An arsenic dopant on a selenium site ($\mathrm{As_{Se}}$) (site 4 of 7) in ordered GaSe$_{0.875}$S$_{0.125}$ (P3m1) (with 14.3% arsenic) was studied in PBE+D3(BJ), where its unit cell dimension a equals 3.769 Å, its lattice parameter c equals 31.18 Å, its average of the 3 shortest interatomic distances from the doping site equals 2.436 Å and its change in cell volume per atom equals -1.078 %.

Within PBEsol, NbB$_{2}$ (niobium diboride) (Cmmm) is found to have a unit cell dimension a of 3.099 Å, a cell parameter along the b axis of 5.365 Å, a lattice parameter c of 3.289 Å, a crystal density of 6.957 g cm⁻³, an average nearest-neighbor distance of 2.001 Å and a mean Nb–neighbor distance (12 nearest neighbors) of 2.430 Å. In the lab, NbB2 (ε, hexagonal, P6/mmm) shows a density of 7 g/cm³ (theoretical density).

Within PBEsol, La1 Nb2 O8 Y1 (C2) is found to have a unit cell dimension a of 7.118 Å, a cell parameter along the b axis of 11.16 Å and a lattice parameter c of 5.112 Å.

Bi1 Sb1 Se1 Te2 (R3m) was studied in PBE+D3(BJ), where its unit cell dimension a equals 4.241 Å, its lattice parameter c equals 29.28 Å, its crystal density equals 7.264 g cm⁻³, its average nearest-neighbor distance equals 2.977 Å and its average interlayer spacing equals 9.759 Å.

Within PBE+D3(BJ), β-indium(II) selenide is found to have a unit cell dimension a of 4.033 Å, a lattice parameter c of 16.77 Å, a crystal density of 5.447 g cm⁻³, an average nearest-neighbor distance of 2.661 Å and an average interlayer spacing of 8.387 Å. In experiments on it, a = 4.005, c = 16.66 Å (beta polytype, hexagonal, single crystal, X-ray diffraction) and the density is 5.55 g/cm³ (hexagonal).

Within PBEsol, a vanadium dopant on a titanium site in C2 Si1 Ti1 (P3m1) (1 out of 9) is found to have a unit cell dimension a of 3.222 Å, a lattice parameter c of 5.086 Å, an average of the 4 shortest interatomic distances from the doping site of 1.915 Å and a change in cell volume per atom of -0.584 %.

Within PBEsol, Ag1 Ca1 (Cmcm) is found to have a unit cell dimension a of 4.045 Å, a cell parameter along the b axis of 11.13 Å and a lattice parameter c of 4.600 Å. Measurements on Ag1 Ca1 (Cmcm) find a = 4.052, b = 11.447, c = 4.644 Å (single crystal, single-crystal X-ray diffraction, on the paper's own axes).

Within PBE, a technetium dopant on a rhenium site ($\mathrm{Tc_{Re}}$) in Ba1 Li1 O6 Re1 Sr1 (F-43m) (1 out of 4) is found to have a unit cell dimension a of 8.063 Å, an average of the 6 shortest interatomic distances from the doping site of 1.887 Å and a change in cell volume per atom of -0.443 %.

Within PBE+D3(BJ), Mo3 S4 Se4 W1 (P3m1) is found to have a unit cell dimension a of 3.212 Å and a lattice parameter c of 24.81 Å.

hexagonal antiperovskite LiBa$_{3}$N was studied in r2SCAN, where its unit cell dimension a equals 8.269 Å and its lattice parameter c equals 6.869 Å. As measured, it has a = 8.182, c = 6.922 Å (powder X-ray diffraction).

Within PBE, As1 Be1 Li1 (P4/nmm) is found to have a unit cell dimension a of 3.754 Å and a lattice parameter c of 6.216 Å. When it is measured, a = 3.749, c = 6.219 Å (X-ray diffraction).

Al2 C2 Mo3 Ti1 (P3m1) was studied in PBEsol, where its unit cell dimension a equals 3.002 Å and its lattice parameter c equals 13.43 Å.

Al1 In1 N4 Sc2 (I4/mmm) was studied in PBEsol, where its unit cell dimension a equals 4.436 Å, its lattice parameter c equals 8.874 Å, its crystal density equals 5.473 g cm⁻³, its average nearest-neighbor distance equals 2.144 Å and its mean In–neighbor distance (6 nearest neighbors) equals 2.284 Å.

Within r2SCAN, a gallium dopant on a silicon site ($\mathrm{Ga_{Si}}$) (site 4 of 5) in Ge7 Si5 (P3m1) (1 out of 15) is found to have a unit cell dimension a of 3.920 Å, a lattice parameter c of 19.49 Å, an average of the 4 shortest interatomic distances from the doping site of 2.423 Å and a change in cell volume per atom of 0.322 %.

Zn substituting for Ga (site 1 of 2) in Ga2Al3As4Sb (Cm) (1 in 6) was studied in PBE, where its unit cell dimension a equals 7.124 Å, its cell parameter along the b axis equals 4.114 Å, its lattice parameter c equals 17.13 Å, its average of the 4 shortest interatomic distances from the doping site equals 2.488 Å and its change in cell volume per atom equals -0.423 %.

S substituting for N (site 2 of 4) in α-Si3N4 (P31c) (1 in 16) was studied in LDA, where its unit cell dimension a equals 7.905 Å, its lattice parameter c equals 5.570 Å, its average of the 3 shortest interatomic distances from the doping site equals 2.079 Å and its change in cell volume per atom equals 4.210 %.

Ni1 O4 Pt1 (P2/m) was studied in rev-vdW-DF2, where its unit cell dimension a equals 4.219 Å, its cell parameter along the b axis equals 2.992 Å, its lattice parameter c equals 5.169 Å, its crystal density equals 8.085 g cm⁻³, its average nearest-neighbor distance equals 1.926 Å and its cell angle beta (conventional cell) equals 90.36 degrees.

Ga substituting for Si in Zr3SiO8 (P-43m) (1 in 4) was studied in PBEsol, where its unit cell dimension a equals 5.029 Å, its average of the 4 shortest interatomic distances from the doping site equals 1.861 Å and its change in cell volume per atom equals 1.042 %.

Co1 O1 S1 (P3m1) was studied in rev-vdW-DF2, where its unit cell dimension a equals 3.022 Å, its crystal density equals 4.984 g cm⁻³, its average nearest-neighbor distance equals 2.032 Å and its average interlayer spacing equals 4.507 Å.

Mn substituting for Fe in FeCo2B (Pnma) (12.5% Mn) was studied in PBEsol, where its unit cell dimension a equals 5.221 Å, its cell parameter along the b axis equals 6.476 Å, its lattice parameter c equals 4.348 Å, its average of the 2 shortest interatomic distances from the doping site equals 2.118 Å and its change in cell volume per atom equals 0.330 %.

Ag1 Sr1 Zn2 (P4/mmm) was studied in PBEsol, where its unit cell dimension a equals 3.436 Å, its lattice parameter c equals 7.024 Å, its crystal density equals 6.532 g cm⁻³, its average nearest-neighbor distance equals 2.827 Å and its minimum distance between any two atoms equals 2.635 Å.

Within PBE, N substituting for O (site 4 of 4) in SrPbTi2O6 (Pmm2) (8.33% N) is found to have a unit cell dimension a of 3.789 Å, a cell parameter along the b axis of 7.668 Å, a lattice parameter c of 4.836 Å, an average of the 2 shortest interatomic distances from the doping site of 1.974 Å and a change in cell volume per atom of 1.110 %.

Within PBEsol, HfZrTi2N4 (I4/mmm) is found to have a unit cell dimension a of 4.391 Å and a lattice parameter c of 8.779 Å.

ordered Cd$_{0.5}$Mg$_{0.5}$O (P3m1) was studied in PBE, where its unit cell dimension a equals 3.438 Å and its lattice parameter c equals 5.683 Å.